Within DFT-LDA, CdNiS<sub>2</sub> (space group Fd-3m) is found to have a volume of 15.4 Å³/atom.
Within revTPSS, AlSb (space group R-3m) is found to have a volume of 22.0 Å³/atom. In experiments on AlSb (F-43m), the volume is 28.86 Å³/atom (diffraction).
Ca3ZnO4 (space group R-3m) was studied in DFT-LDA, where its volume equals 12.1 Å³/atom.
Mg<sub>3</sub>ZnO<sub>4</sub> (space group R3m) (+1% biaxial strain in the (0001) plane) was studied in GGA-PBE, where its volume equals 10.0 Å³/atom.